Computed values

HSEsol predicts that SrMgGe (F-43m) (on the lattice of CaMgGe) has a calculated band-gap energy of 1.31 eV.
PET-OMAD-S (machine-learned potential) gives WMoSi4 (Cmmm) (-3% biaxial strain in the (100) plane) a lowest optical phonon frequency at Γ (imaginary shown as negative) of 191.0 1/cm.
PBEsol gives LiCaGaP2 (I-4m2) a conduction-band effective mass of 0.27 m0.
PBEsol predicts that IrAl2 (P4/mmm) (+1% uniaxial strain along [110]) has a ⟨ε_⊥⟩ of -0.354 %.
When unstrained LaPd2Ge2 (I4/mmm) is measured, the band gap is 0 eV (a metal, no gap). PBEsol predicts that LaPd2Ge2 (I4/mmm) (-4.5% uniaxial strain along [001]) has a calculated band-gap energy of 0.00 eV.
PBEsol predicts that MoRh9 (P-6m2) has a DOS near E_F (about ±0.2 eV) of 1.415 states/eV per atom.
PBE+D3(BJ) predicts that Ga8TeSe7 (P3m1) (+1.5% uniaxial strain along [11-20]) has a ⟨ε_⊥⟩ of -0.358 %.
As measured, Co2Si (Pnma) has a = 4.918, b = 3.738, c = 7.109 Å (diffraction, on the paper's own axes) and a density of 7.28 g/cm³ (C37). PBEsol gives Co2Si (Pnma) a unit-cell parameter a of 4.806 Å, a lattice constant b of 3.672 Å, a unit cell dimension c of 6.970 Å, a crystallographic density D_x of 7.883 g/cm3 and a ⟨d_NN⟩ of 2.281 Å.
Experimentally, ScAlO3 (perovskite, Pnma) has a density of 4.28 g/cm³. r2SCAN predicts that ScAlO3 (I4/mcm) has a crystallographic density D_x of 4.267 g/cm3, a ⟨d_NN⟩ of 1.907 Å, a unit-cell parameter a of 5.110 Å, a unit cell dimension c of 7.150 Å and an average Sc-site bond length (4 nearest neighbors) of 2.184 Å.
Measurements on CuAl2 (I4/mcm) find a volume of 14.96 Å³/atom (diffraction). PBEsol predicts that CuAl2 (I4/mmm) has an average volume per atom of 14.3 A^3/atom.
PBE gives CoPdGe2 (P21) (-1% biaxial strain in the (001) plane) a DOS near E_F (about ±0.2 eV) of 0.502 states/eV per atom.
PBE gives In3PAsBi (Pm) (+1.6% biaxial strain in the (001) plane) an average volume per atom of 32.5 A^3/atom.
PBEsol predicts that Au4InBi (P-6m2) has a DOS near E_F (about ±0.2 eV) of 0.387 states/eV per atom.
r2SCAN gives InGa2Al2As5 (Cm) (-1% biaxial strain in the (001) plane) an average volume per atom of 23.5 A^3/atom.
PBE predicts that Sr2RuO2S2 (Imm2) (+1.5% uniaxial strain along [001]) has a DOS near E_F (about ±0.2 eV) of 0.433 states/eV per atom, an E_strain of 1.494 meV/atom and a uniaxial tensile stress (negative in compression) of 1.685 GPa.
PBE gives ScAgO3 (P63cm) (at 8 GPa) a unit-cell parameter a of 6.079 Å, a unit cell dimension c of 11.25 Å, a crystallographic density D_x of 5.556 g/cm3, a ⟨d_NN⟩ of 2.038 Å, a minimum first-shell coordination distance d_min of Sc of 2.074 Å and a maximum first-shell bond length around scandium of 2.353 Å.